Calculated properties

When GaBr₂ (C2/m, No. 12) is calculated with r2SCAN+D3(BJ), the highest Γ-point phonon frequency of the simulation cell is 327.2 1/cm.
We ran PBEsol on Nb₂Ga (P6̄2m, No. 189) and found that its mean atomic volume is 16.9 Å3/atom.
When Zr₂CuAl₂ (P4/mbm, No. 127) is calculated with AM05 (remark: doubtful: it includes the strain energy of another functional's geometry), the heat of formation is -0.37 eV atom⁻¹.
We ran PBEsol on Cs2SeSO5 (P1) and found that its G_H is 5.02 GPa, its polycrystalline Young's modulus (Hill) is 13.44 GPa, its highest Γ-point phonon frequency of the simulation cell is 1078 1/cm, its ν_VRH is 0.339, its v_L (polycrystal) is 2.412 km s⁻¹ and its polycrystalline shear wave velocity is 1.189 km s⁻¹.
We ran r2SCAN+rVV10 on CoTeI (Pmmn, No. 59) (at 3 GPa) (remark: without LO-TO splitting) and found that its ω_max(Γ) is 268 1/cm.
When chalcopyrite AgGaTe₂ is calculated with rev-vdW-DF2, the calculated lowest direct bandgap is 0.151 eV. Experiment gives it a band gap of 1.32 eV (chalcopyrite, direct).
When HfNi₆Sn (P4/mmm, No. 123) is calculated with r2SCAN, the mean atomic volume is 12.6 Å3/atom.
We ran HSE06+BSE on BeMg₃S₄ (Cm, No. 8) and found that its exciton binding energy (lowest direct state) is 0.499 eV, its lowest bright exciton energy is 4.187 eV and its n at 589 nm including e–h interaction is 2.261.
We ran PBEsol on YNbO₄ (Cmc2₁, No. 36) and found that its effective mass of electrons is 1.48 m₀.
We ran v2-sregTM on WMo₂Ta (P4/mmm, No. 123) and found that its N(E) within ~0.2 eV of E_F is 0.458 states/eV per atom and its mean Fermi speed is 7.159 10⁵ m/s.
We ran r2SCAN on CsOsF₆ (R3̄, No. 148) (-3% uniaxial strain along [1-100]) and found that its magnetization M is 0.38 Bohr magnetons per atom.
When GdRbO₂ (R3̄m, No. 166) is calculated with r2SCAN (remark: without LO-TO splitting), the ω_max(Γ) is 495 1/cm.
When Ti₄SbN₂S (P6̄m2, No. 187) is calculated with LDA, the heat of formation is -1.70 eV atom⁻¹.
We ran r2SCAN on 4H-Ag (+2.4% uniaxial strain along [11-20]) and found that its lattice parameter along the a axis is 2.905 Å, its cell length c is 9.387 Å, its volumetric mass density is 10.27 g/cm³, its avg. NN distance r_NN is 2.889 Å, its shortest bond length from Ag to its first coordination sphere is 2.889 Å and its longest Ag–X distance (X = first-shell neighbor) is 2.980 Å. In the lab, unstrained Ag (P63/mmc) shows a = 2.886, c = 10 Å (diffraction). In the lab, unstrained Ag (cubic close-packed, Fm-3m) shows a density of 10.5 g/cm³.
When ZrAuLi (I4mm, No. 107) is calculated with LDA, the mean atomic volume is 16.8 Å3/atom.
When In₂Al₃P₄As (R3m, No. 160) is calculated with GFN1-xTB (tight binding), the elastic modulus C44 is 21.61 GPa, the ν_VRH is 0.330, the empirically estimated Vickers hardness is 3.850 GPa, the v_L (polycrystal) is 5.280 km s⁻¹, the polycrystalline shear wave velocity is 2.658 km s⁻¹ and the θ_D from elastic constants is 310.1 K.
When TaWCo₆ (P4/mmm, No. 123) is calculated with MACE-MPA-0 (machine-learned potential), the G_H is 132.8 GPa, the polycrystalline Young's modulus (Hill) is 337.1 GPa, the elastic modulus C11 is 382.5 GPa, the elastic modulus C12 is 176.4 GPa, the elastic modulus C13 is 177.4 GPa and the elastic modulus C33 is 368.1 GPa.
When La₂YAlO₆ (R3̄, No. 148) is calculated with PBEsol, the B_0 is 155 GPa.
We ran HSE06 on Sc₂SbSe (R3̄m, No. 166) and found that its B_0 is 79 GPa.
When D019 WIr3 (P63/mmc) is calculated with PBEsol, the mean atomic volume is 14.3 Å3/atom. When it is measured, the volume is 14.35 Å³/atom (diffraction).
We ran PET-OMat-S (machine-learned potential) on ErAl₂ (P6/mmm, No. 191) (remark: without LO-TO splitting) and found that its ω_max(Γ) is 346 1/cm.
When Rb₃NbSeTe₃ (R3m, No. 160) (-2.4% biaxial strain in the (0001) plane) is calculated with r2SCAN, the mean atomic volume is 41.0 Å3/atom.
We ran HISS on Al₅P₂AsBi₂ (I4̄m2, No. 119) and found that its θ_D from elastic constants is 337.0 K.
We ran LDA on RbNa₂BN₂ (I4/mmm, No. 139) and found that its minimum optical phonon frequency ω_min at the Γ point (imaginary modes negative) is 86.35 1/cm.